Q: What does TPSS give for tetragonal RuSmSi (P4/nmm)?
A: The near-Fermi-level density of states (DOS, window half-width ≈ 0.2 eV) is 2.159 states/eV per atom, the spin polarisation in the vicinity of the Fermi level is 82.78 % and the largest atomic spin magnetic moment is 5.383 μ_B.

Q: What does PET-OMat-S (machine-learned potential) give for trigonal Sn6CuNi5 (P-3m1)?
A: The lowest optical phonon frequency at Γ (imaginary shown as negative) is 54.82 cm^-1.

Task: estimate the GGA-PBEsol result for tetragonal V2BiTaO10 (P4) (fixed TaNbV2O10 cell).
Answer: computed electronic band gap 0.45 eV

Q: What does GLLB-SC give for monoclinic Ge4S2SeTe (Pm) (+3% biaxial (001) strain at constant perpendicular cell length)?
A: The me* is 0.30 m_0.

Task: estimate the GGA-PBE result for orthorhombic Ni5Pt3CoFe3 (Pmm2) (-1.5% equibiaxial strain in (001)).
Answer: unit cell dimension a 3.632 Å, lattice constant b 3.640 Å, cell parameter along the c axis 11.17 Å, mass density 12.43 g/cm^3, mean nearest-neighbour (NN) spacing 2.546 Å and min. Fe–1NN distance 2.491 Å

Task: estimate the GGA-PBEsol result for rhombohedral Nb2Ta2TiN5 (R3m).
Answer: near-Fermi-level density of states (DOS, window half-width ≈ 0.2 eV) 0.460 states/eV per atom

Task: estimate the GGA-PBE result for orthorhombic MnW3B2C (Cmcm).
Answer: ΔEf -0.03 eV per atom

Task: estimate the LAK result for orthorhombic NiRu3 (Pmmm).
Answer: near-Fermi-level density of states (DOS, window half-width ≈ 0.2 eV) 1.135 states/eV per atom and average Fermi velocity 4.016 10⁵ m/s

Q: What does MS2 give for a two-dimensional crystal of Re2S3Se?
A: The computed electronic band gap is 0.00 eV.

Task: estimate the GGA-PBEsol result for rhombohedral AgCuBr2 (R3m).
Answer: V/N 25.1 Å3/atom

Task: estimate the MACE-MPA-0 (machine-learned potential) result for tetragonal ZrHfSe4 (I-4m2).
Answer: V/N 27.5 Å3/atom

Task: estimate the r²SCAN result for tetragonal Al2CuCo (P4/mmm).
Answer: net magnetic moment μ 0.15 μ_B/atom

Task: estimate the MACE-MPA-0+D3(BJ) (machine-learned potential) result for trigonal Mg2AsCl (P3m1) (+2.4% equibiaxial strain in (0001)).
Answer: V/N 23.5 Å3/atom

Q: What does LDA give for 1T-TiSe2 (P-3m1) (-0.8% equibiaxial strain in (0001))?
A: The near-Fermi-level density of states (DOS, window half-width ≈ 0.2 eV) is 0.328 states/eV per atom, the average Fermi velocity is 4.084 10⁵ m/s, the strain energy is 1.198 meV atom⁻¹ and the mean in-plane normal stress in the tension-positive convention is -1.139 GPa.

Task: estimate the r²SCAN result for rhombohedral NiCO3 (R-3c) (+1% biaxial (0001) strain at constant perpendicular cell length).
Answer: net magnetic moment μ 0.00 μ_B/atom

Measurements on unstrained FeO (cubic, Fm-3m) find a density of 5700 kg/m³, or 5.7 g/cm³ (298 K).
Task: estimate the GGA-PBE result for NiAs-type FeO (+3% strain applied along the [11-20] axis).
Answer: unit cell dimension a 2.849 Å, cell parameter along the c axis 5.426 Å, mass density 6.136 g/cm^3, mean nearest-neighbour (NN) spacing 2.138 Å, min. Fe–1NN distance 2.138 Å and maximum distance from Fe to its first-shell neighbors 2.149 Å

Task: estimate the LDA result for YAgSTe (Pmm2) (on the lattice of ScAgSTe).
Answer: computed lowest direct band-gap energy E_dir 0.487 eV

Q: What does MACE-MPA-0 (machine-learned potential) give for trigonal Cd2SSe (P3m1) (P3m1 configuration, 17% heteroatomic pairs)?
A: The V/N is 28.2 Å3/atom.

In experiments on NbP (I41md), the C11 is 350 GPa (tetragonal non-centrosymmetric, single crystal, 77 K, ultrasound pulse-echo) and the C33 is 280 GPa (tetragonal, 1.8 K, ultrasound pulse-echo with density).
Q: What does GGA-PBEsol give for tetragonal NbP (I41md)?
A: The shear modulus (VRH average) is 113.2 GPa, the VRH Young's modulus is 286.6 GPa, the c11 is 347.6 GPa, the c12 is 169.7 GPa, the c13 is 133.5 GPa and the c33 is 282.4 GPa.

In experiments on ZrSrO3 (Pnma), the Poisson's ratio is 0.25. In experiments on ZrSrO3 (perovskite, Pnma), the Young's modulus is 170 GPa.
Q: What does MACE-MPA-0 (machine-learned potential) give for cubic ZrSrO3 (Pm-3m)?
A: The shear modulus (VRH average) is 87.84 GPa, the VRH Young's modulus is 222.0 GPa, the relative energy E_rel (reference: Pnma structure) is 55.22 meV atom⁻¹, the ν (Hill average) is 0.264, the isotropic aggregate VP is 7.328 km/s and the speed of sound (shear waves, polycrystal) is 4.151 km/s.

Task: estimate the GGA-PBEsol result for CdTiN2 (R-3m).
Answer: me* 1.19 m_0

Q: What does r²SCAN give for AlNbO4 (Pbcn) (+2.4% biaxial strain in the (001) plane)?
A: The computed electronic band gap is 3.05 eV.

Q: What does GGA-PBEsol give for Ti3NiSi4 (Pm)?
A: The ΔEf is -0.63 eV per atom.

Q: What does LDA+U give for tetragonal Co2LaBaO6 (P4/mmm) (magnetic ordering: ferromagnetic)?
A: The near-Fermi-level density of states (DOS, window half-width ≈ 0.2 eV) is 0.286 states/eV per atom and the spin polarisation in the vicinity of the Fermi level is -20.06 %.